Computed values

When FeF2 (P42/mnm) is measured, the density is 4.28 g/cm³ (rutile) and a = 4.694, c = 3.31 Å (rutile). Within r²SCAN, rutile FeF2 is found to have a ρ of 4.334 g/cm³, a ⟨dNN⟩ of 1.976 angstrom, a lattice parameter a of 4.646 angstrom, a lattice parameter c of 3.331 angstrom and a mean bond length between the Fe site and its 6 nearest neighbours of 2.071 angstrom.
Within PBE, trigonal Sn2Hg3Zn3S8 (#156) is found to have a ρ of 5.213 g/cm³, a ⟨dNN⟩ of 2.491 angstrom, a lattice parameter a of 4.031 angstrom, a lattice parameter c of 29.25 angstrom and a mean bond length between the Sn site and its 4 nearest neighbours of 2.839 angstrom.
In the lab, MgSe (Fm-3m) shows a density of 4.27 g/cm³ (halite type) and a = 5.45 Å (rock-salt, 298 K). rock-salt MgSe (Fm-3m) was studied in PBEsol, where its ρ equals 4.242 g/cm³, its ⟨dNN⟩ equals 2.724 angstrom, its lattice parameter a equals 5.448 angstrom and its mean bond length between the Mg site and its 6 nearest neighbours equals 2.724 angstrom.
Experiment gives In (face-centred tetragonal, I4/mmm) a density of 7.29 g/cm³ (293 K, X-ray diffraction). rhombohedral In (#166) was studied in PBE, where its ρ equals 6.824 g/cm³, its ⟨dNN⟩ equals 3.238 angstrom, its lattice parameter a equals 3.608 angstrom and its mean bond length between the In site and its 3 nearest neighbours equals 3.238 angstrom.
orthorhombic Hf3SnO8 (#25) was studied in PBEsol, where its ρ equals 9.837 g/cm³, its ⟨dNN⟩ equals 2.038 angstrom, its lattice parameter a equals 3.537 angstrom, its cell parameter along the b axis equals 7.162 angstrom, its lattice parameter c equals 5.212 angstrom and its mean bond length between the Sn site and its 4 nearest neighbours equals 2.043 angstrom.
Measurements on unstrained KI (cubic, Fm-3m) find a density of 3.13 g/cm³ (specific gravity). Within PBEsol, NaCl-type KI (uniaxial strain ε = -0.5% along [110]) is found to have a ρ of 3.199 g/cm³, a ⟨dNN⟩ of 3.504 angstrom, a shortest bond length from K to its first coordination sphere of 3.504 angstrom, a longest K bond length in the first coordination shell of 3.508 angstrom and a mean lateral strain ε_lat of 0.172 %.
trigonal In8MoSSe6 (#156) was studied in r2SCAN+rVV10, where its ρ equals 5.647 g/cm³, its ⟨dNN⟩ equals 2.621 angstrom, its lattice parameter a equals 3.967 angstrom, its lattice parameter c equals 32.81 angstrom and its mean bond length between the Mo site and its 3 nearest neighbours equals 2.462 angstrom.
Experimentally, CuCl (F-43m) has a density of 4.14 g/cm³ (nantokite, measured specific gravity) and a = 5.41 Å (cF8). Within PBE+D3(BJ), zinc-blende CuCl (#216) is found to have a ρ of 4.283 g/cm³, a ⟨dNN⟩ of 2.319 angstrom, a lattice parameter a of 5.355 angstrom and a shortest Cu–X distance (X any atom) of 2.319 angstrom.
Within PBE+D3(BJ), trigonal Ga4TeSe2S (#156) (12% unlike-species pairs, P3m1 ordering) is found to have a ρ of 4.938 g/cm³, a ⟨dNN⟩ of 2.473 angstrom, a lattice parameter a of 3.819 angstrom and a lattice parameter c of 31.77 angstrom.
hexagonal Al2SeS (#187) was studied in PBE+D3(BJ), where its ρ equals 2.984 g/cm³, its ⟨dNN⟩ equals 2.382 angstrom, its lattice parameter a equals 3.637 angstrom, its lattice parameter c equals 16.03 angstrom and its mean bond length between the Al site and its 4 nearest neighbours equals 2.428 angstrom.
cubic TiPtAl2 (#225) was studied in PBE, where its ρ equals 8.115 g/cm³, its ⟨dNN⟩ equals 2.702 angstrom, its lattice parameter a equals 6.240 angstrom and its mean bond length between the Pt site and its 8 nearest neighbours equals 2.702 angstrom.
rhombohedral Sn3O (#167) was studied in PBE, where its ρ equals 6.773 g/cm³, its ⟨dNN⟩ equals 2.494 angstrom, its lattice parameter a equals 5.788 angstrom, its lattice parameter c equals 18.86 angstrom and its mean bond length between the Sn site and its 2 nearest neighbours equals 2.494 angstrom.
Measurements on unstrained ZrN (Fm-3m) find a density of 7.32 g/cm³ (theoretical density). rock-salt ZrN (+3% biaxial strain parallel to (001)) was studied in PBE, where its ρ equals 6.872 g/cm³, its ⟨dNN⟩ equals 2.269 angstrom, its shortest bond length from Zr to its first coordination sphere equals 2.269 angstrom, its longest Zr bond length in the first coordination shell equals 2.367 angstrom and its out-of-plane strain normal to (001) equals -1.258 %.
As measured, MgY2S4 (α, Yb3S4 type, Pnma) has a density of 3.64 g/cm³ (low-temperature modification, X-ray). Within PBE, MgY2S4 (P-6m2) is found to have a ρ of 2.768 g/cm³, a ⟨dNN⟩ of 2.526 angstrom, a lattice parameter a of 4.595 angstrom, a lattice parameter c of 10.84 angstrom and an avg. 1NN shell distance (S site) of 2.663 angstrom.
orthorhombic Ti2VPtAl4 (#47) (4 GPa) was studied in PBEsol, where its ρ equals 6.421 g/cm³, its ⟨dNN⟩ equals 2.698 angstrom and its avg. 1NN shell distance (Al site) equals 2.712 angstrom.
trigonal Ge2SbAlTe5 (#156) was studied in rVV10, where its ρ equals 5.777 g/cm³, its ⟨dNN⟩ equals 2.947 angstrom, its lattice parameter a equals 4.254 angstrom, its lattice parameter c equals 17.09 angstrom and its mean bond length between the Al site and its 3 nearest neighbours equals 2.824 angstrom.
In the lab, As (grey, trigonal, R-3m) shows a density of 5.73 g/cm³ (298 K). Within LDA, As (Pm-3m) is found to have a ρ of 6.504 g/cm³, a ⟨dNN⟩ of 2.674 angstrom, a lattice parameter a of 2.674 angstrom and a mean bond length between the As site and its 6 nearest neighbours of 2.674 angstrom.
rhombohedral K2Mg3Ga3 (#160) was studied in PBEsol, where its ρ equals 3.263 g/cm³, its ⟨dNN⟩ equals 3.065 angstrom, its lattice parameter a equals 5.064 angstrom, its lattice parameter c equals 24.77 angstrom and its mean bond length between the Mg site and its 14 nearest neighbours equals 3.306 angstrom.
orthorhombic TiWO5 (#51) was studied in PBE, where its ρ equals 6.115 g/cm³, its ⟨dNN⟩ equals 1.880 angstrom, its lattice parameter a equals 7.379 angstrom, its cell parameter along the b axis equals 3.781 angstrom, its lattice parameter c equals 6.066 angstrom and its mean bond length between the Ti site and its 6 nearest neighbours equals 1.982 angstrom.
tetragonal ScLuAl2O6 (#121) was studied in r²SCAN, where its ρ equals 6.408 g/cm³, its ⟨dNN⟩ equals 1.930 angstrom, its lattice parameter a equals 5.132 angstrom, its lattice parameter c equals 7.279 angstrom and its mean bond length between the Sc site and its 12 nearest neighbours equals 2.581 angstrom.
Within r²SCAN, monoclinic Si4SSe7 (#5) is found to have a ρ of 3.717 g/cm³, a ⟨dNN⟩ of 2.253 angstrom, a lattice parameter a of 10.74 angstrom, a cell parameter along the b axis of 5.880 angstrom, a lattice parameter c of 10.85 angstrom and a β (conventional cell) of 114.7 deg.
As measured, unstrained Nb3Sb (β-W, Pm-3n) has a density of 9.126 g/cm³. Within LDA, cubic Nb3Sb (#223) (-3.6% biaxial strain parallel to (001)) is found to have a ρ of 9.903 g/cm³, a ⟨dNN⟩ of 2.609 angstrom, a shortest bond length from Nb to its first coordination sphere of 2.479 angstrom, a longest Nb bond length in the first coordination shell of 3.216 angstrom and an out-of-plane strain normal to (001) of 2.632 %.
As measured, K4CdP2 (R-3m) has a = 5.681 Å (single crystal, single-crystal X-ray diffraction). Within PBE, rhombohedral K4CdP2 (#166) is found to have a ρ of 2.127 g/cm³, a ⟨dNN⟩ of 2.937 angstrom, a lattice parameter a of 5.723 angstrom, a lattice parameter c of 27.31 angstrom and a mean bond length between the Cd site and its 2 nearest neighbours of 2.422 angstrom.
Ru2NiCu (R3m) was studied in PBEsol, where its ρ equals 10.88 g/cm³, its ⟨dNN⟩ equals 2.530 angstrom, its lattice parameter a equals 2.623 angstrom, its lattice parameter c equals 24.93 angstrom and its mean bond length between the Ru site and its 12 nearest neighbours equals 2.609 angstrom.